Q: What does PET-OMat-S (machine-learned potential) give for AlB6N7 in R3, No. 146?
A: The K0 is 127 GPa.

Task: estimate the PET-OMat-S (machine-learned potential) result for Be2AsN3 in Cmc21, No. 36.
Answer: K0 186 GPa

Task: estimate the rev-vdW-DF2 result for ZnBi2Te in R3m, No. 160.
Answer: K0 30 GPa

Task: estimate the PET-OMat-S (machine-learned potential) result for ordered Hf0.5Ti2.5Ga2 in P4/m, No. 83.
Answer: K0 116 GPa

Task: estimate the MACE-MPA-0 (machine-learned potential) result for Sr3PbO4 in Pm-3m (on the lattice of Sr3CaO4).
Answer: K0 105 GPa

Task: estimate the SevenNet-0 (machine-learned potential) result for Mg4Mn3S6Se in R3m.
Answer: K0 52 GPa

Task: estimate the SevenNet-0 (machine-learned potential) result for AuSnP in C2, No. 5 (remark: doubtful: it relaxed to a cell whose proportions differ from the given one's by over 8%).
Answer: K0 46 GPa

Task: estimate the SevenNet-0 (machine-learned potential) result for MnFeCo3Ni3 in C2/m, No. 12 (in the MnFePd3Ni3 lattice).
Answer: K0 99 GPa

Q: What does PET-OMat-S (machine-learned potential) give for V5Ru4Ir in P4/mmm, No. 123?
A: The K0 is 234 GPa.

Q: What does Stillinger-Weber (force field) give for Zn2Cd2S2SeTe in Ama2?
A: The K0 is 68 GPa.

Task: estimate the PET-OMat-S (machine-learned potential) result for Ru8Ga in I4/mmm (on the lattice of Cu8Ga).
Answer: K0 523 GPa

Task: estimate the MACE-MPA-0+D3(BJ) (machine-learned potential) result for LaAuO2 in P2/c, No. 13.
Answer: K0 99 GPa

Q: What does PET-MAD-S 1.6 (machine-learned potential) give for Cd2LaRh in Cmcm?
A: The K0 is 65 GPa.

Task: estimate the PET-OMat-S (machine-learned potential) result for CoPtNi2Si4 in Pm, No. 6.
Answer: K0 175 GPa

Task: estimate the r²SCAN result for YCu in Cmcm, No. 63.
Answer: K0 70 GPa
Experimentally, YCu (Pm-3m) has a bulk modulus of 70.5 GPa (single crystal, from single-crystal elastic constants).

Task: estimate the EAM (force field) result for Co4PtNi3 in C2/m, No. 12.
Answer: K0 181 GPa

Task: estimate the LDA result for 1T-zirconium diselenide.
Answer: K0 36 GPa

Q: What does GGA-PBEsol give for Fe5Co6Ga in Cmmm?
A: The K0 is 213 GPa.

Q: What does GGA-PBEsol give for ZrAuGa in P63/mmc, No. 194?
A: The K0 is 140 GPa.

Q: What does PET-OMAD-S (machine-learned potential) give for Tl2YBiS4 in P2/m, No. 10 (in the K2YBiS4 lattice)?
A: The K0 is 46 GPa.

Task: estimate the GGA-PBEsol result for strontium pyroniobate (Sr2Nb2O7) in C2/m, No. 12.
Answer: K0 84 GPa

Q: What does PET-OMAD-S (machine-learned potential) give for Pd6AlSb in Cmmm?
A: The K0 is 170 GPa.

Task: estimate the MACE-MPA-0 (machine-learned potential) result for ScS4 in P4/mcc.
Answer: K0 41 GPa

Q: What does PET-OMAD-S (machine-learned potential) give for ZrSc2Pt3Hg3 in Amm2, No. 38?
A: The K0 is 127 GPa.